Computed values

HSE gives scandium substituting for molybdenum in cubic perovskite BaMoO3 (1-in-8 replacement) (remark: doubtful: it includes the strain energy of another functional's geometry) a substitution energy of -5.4 eV.

vdW-DF-cx predicts that a (1 1 0) slab of tetragonal Sc5Ir4In [P4/mmm] (film 8.8 angstroms in thickness) (remark: doubtful: it includes the strain energy of another functional's geometry) has a surface energy of 2.1 J/m2.

GGA-PBEsol gives a neutral nitrogen interstitial in orthorhombic Ga5AlN6 [C222] (24-atom supercell) a calculated widest gap near the Fermi level of 0.582 eV and a calculated gap between filled and empty levels of 0.313 eV.

rev-vdW-DF2 predicts that a (0 1 0) slab of orthorhombic Mg5VRh6 [Cmmm] (film 6.5 angstroms in thickness) has a work function of 4.3 eV.

GGA-PBEsol predicts that monoclinic SnPtS2Se2 [C2] has a calculated gap between filled and empty levels of 0.000 eV.

SevenNet-0 (machine-learned potential) predicts that a (0 1 0) slab of orthorhombic Sc6Au5Ag [Cmmm] (film 14.3 angstroms in thickness) has a surface energy of 0.8 J/m2.

r²SCAN gives tetragonal Tl2HgSnTe4 [I-42m] a volume of 34 Å³/atom. In the lab, it shows a volume of 31.54 Å³/atom (175 K, diffraction).

HSEsol gives a (1 0 0) slab of monoclinic RhAsP [P21/c] (film 10.9 angstroms in thickness) an ionization energy of 5.5 eV.